Computed values

## IrK2F6 (space group P-3m1, No. 164)
r²SCANh results
calculated maximum gap around the Fermi energy: 2.436 eV
calculated ε(lowest unoccupied) − ε(highest occupied): 1.431 eV
maximum local spin moment: 0.784 μ_B

## SnCa3Sr3S8 (space group R-3m, No. 166), substitutional Sb on the Ca site (Sb_Ca), 1 in 6
DFT-PBEsol results
calculated maximum gap around the Fermi energy: 0.714 eV
calculated ε(lowest unoccupied) − ε(highest occupied): 0.000 eV

## W2SrBaO8 (space group I-4m2, No. 119), neutral O monovacancy (V_O) (site 2 of 2), 36-atom cell
DFT-HSE06 results
calculated maximum gap around the Fermi energy: 3.146 eV
calculated ε(lowest unoccupied) − ε(highest occupied): 3.146 eV

## BeO (space group P6_3/m, No. 176), neutral O self-interstitial (O_i), 36-atom cell
MN12-L results
calculated maximum gap around the Fermi energy: 5.793 eV
calculated ε(lowest unoccupied) − ε(highest occupied): 5.793 eV
lab value: undoped BeO (P63mc): band gap 10.59 eV (ground-state structure, not zinc-blende)

## LiMgInO3 (space group Imm2), N substituting for O (site 3 of 3), 1 in 15
B3PW91 results
calculated maximum gap around the Fermi energy: 2.708 eV
calculated ε(lowest unoccupied) − ε(highest occupied): 2.708 eV
total magnetic moment per cell: 1 μ_B
maximum local spin moment: 0.562 μ_B

## Sn2LiNaBr6 (space group R3, No. 146), neutral Br monovacancy (V_Br) (site 2 of 2), 30-atom cell
DFT-HSE06 results
calculated maximum gap around the Fermi energy: 1.191 eV
calculated ε(lowest unoccupied) − ε(highest occupied): 1.014 eV
total magnetic moment per cell: 1 μ_B
maximum local spin moment: 0.273 μ_B

## CrMgO4 (space group C2/m, No. 12)
DFT-HSE06 results
calculated maximum gap around the Fermi energy: 3.936 eV
calculated ε(lowest unoccupied) − ε(highest occupied): 3.936 eV

## SrPbTi2O6 (space group C2/m), neutral Ti vacancy (site 2 of 2), 40-atom cell
HISS results
calculated maximum gap around the Fermi energy: 3.203 eV
calculated ε(lowest unoccupied) − ε(highest occupied): 3.203 eV
lab value: Pb0.5Sr0.5TiO3 (alloy): optical gap 3.55 eV (film)

## KRb3H4 (space group Pm-3m, No. 221), neutral H monovacancy (V_H) (next to 6 Rb), 32-atom cell
DFT-HSE06 results
calculated maximum gap around the Fermi energy: 2.756 eV
calculated ε(lowest unoccupied) − ε(highest occupied): 0.812 eV
total magnetic moment per cell: 1 μ_B
maximum local spin moment: 0.019 μ_B

## SnCs2Cl2I2 (space group I4/mmm, No. 139), neutral Sn-on-I antisite (Sn_I), 35-atom cell
DD-PBE0 results
calculated maximum gap around the Fermi energy: 1.844 eV
calculated ε(lowest unoccupied) − ε(highest occupied): 1.844 eV
total magnetic moment per cell: 3 μ_B
maximum local spin moment: 0.903 μ_B
lab value: undoped SnCs2Cl2I2 (I4/mmm): optical gap 2.62 eV

## Hg2Zn5Se2Te5 (space group P1), Bi substituting for Hg (next to 4 Te), 1 in 4
DFT-HSE06 results
calculated maximum gap around the Fermi energy: 0.857 eV
calculated ε(lowest unoccupied) − ε(highest occupied): 0.000 eV

## Bi2Si3O9 (space group P6_3/m, No. 176)
DFT-HSE06 results
calculated maximum gap around the Fermi energy: 5.226 eV
calculated ε(lowest unoccupied) − ε(highest occupied): 5.226 eV

## Rb3NiO2 (space group P42/mnm), Rh substituting for Ni, 1 in 4
r²SCAN+rVV10 results
calculated maximum gap around the Fermi energy: 0.626 eV
calculated ε(lowest unoccupied) − ε(highest occupied): 0.626 eV

## TaCuRb2Se4 (space group P-1, No. 2), substitutional Cd on the Cu site (Cd_Cu), 1 in 4
DFT-PBEsol results
remark: doubtful: it relaxed to a cell whose proportions differ from the given one's by over 8%
calculated maximum gap around the Fermi energy: 1.729 eV
calculated ε(lowest unoccupied) − ε(highest occupied): 0.000 eV

## Mg2AgAlS4 (space group I-42m)
DD-RSH-CAM results
calculated maximum gap around the Fermi energy: 4.366 eV
calculated ε(lowest unoccupied) − ε(highest occupied): 4.366 eV

## 8H-ZnS (space group P6_3mc, No. 186), substitutional F on the S site (F_S) (site 3 of 4), 12.5% F
DFT-r2SCAN results
calculated maximum gap around the Fermi energy: 0.809 eV
calculated ε(lowest unoccupied) − ε(highest occupied): 0.000 eV
lab value: undoped ZnS (8H, P63mc): band gap 3.83 eV